Simulation summary

Task: estimate the HSE06 result for InRbTe<sub>2</sub> (I-42d).
Answer: calculated E<sub>gap</sub> 1.85 eV

Task: estimate the r²SCAN result for Al<sub>2</sub>S<sub>4</sub>Sr (Cccm).
Answer: calculated E<sub>gap</sub> 4.36 eV

Q: What does HSE06 give for Cd<sub>4</sub>HgTe<sub>5</sub> (I-4)?
A: The calculated E<sub>gap</sub> is 1.17 eV.
In experiments on Cd4HgTe5 (alloy, F-43m), the band gap is 1.05 eV (300 K, optical transmission).

Task: estimate the HSEsol result for pyroxene CaGe<sub>2</sub>O<sub>6</sub>Zn.
Answer: calculated E<sub>gap</sub> 4.56 eV

Task: estimate the HSEsol result for RhSb<sub>16</sub>Si<sub>7</sub>Zn<sub>8</sub> (I-4).
Answer: calculated E<sub>gap</sub> 0.00 eV

Task: estimate the an optimally tuned hybrid result for O<sub>5</sub>Sc<sub>2</sub>Ti (Cmc2<sub>1</sub>).
Answer: calculated E<sub>gap</sub> 5.64 eV

Q: What does HSE06 give for 8-MnP<sub>4</sub> (C2/c)?
A: The calculated E<sub>gap</sub> is 1.65 eV.
Measurements on MnP4 (C2/c) find a band gap of 0.28 eV (monoclinic 8-layer (8L), single crystal, thermal gap, twice the resistivity activation energy, resistivity vs temperature).

Task: estimate the HSE06 result for BaF<sub>8</sub>Sc<sub>2</sub> (C2).
Answer: calculated E<sub>gap</sub> 8.87 eV

Q: What does HSE06 give for O<sub>4</sub>TiV<sub>2</sub> (Cmmm)?
A: The calculated E<sub>gap</sub> is 1.63 eV.

Task: estimate the r²SCAN result for FeSi<sub>3</sub> (P2<sub>1</sub>/m).
Answer: calculated E<sub>gap</sub> 0.00 eV

Q: What does GW (G₀W₀@r2SCAN) give for RbLi2PTe4 (I-42m) (start: r²SCAN)?
A: The calculated E<sub>gap</sub> is 1.50 eV.

Q: What does HSE06 give for AlCu<sub>2</sub>F<sub>7</sub>Zn (Imma)?
A: The calculated E<sub>gap</sub> is 2.16 eV.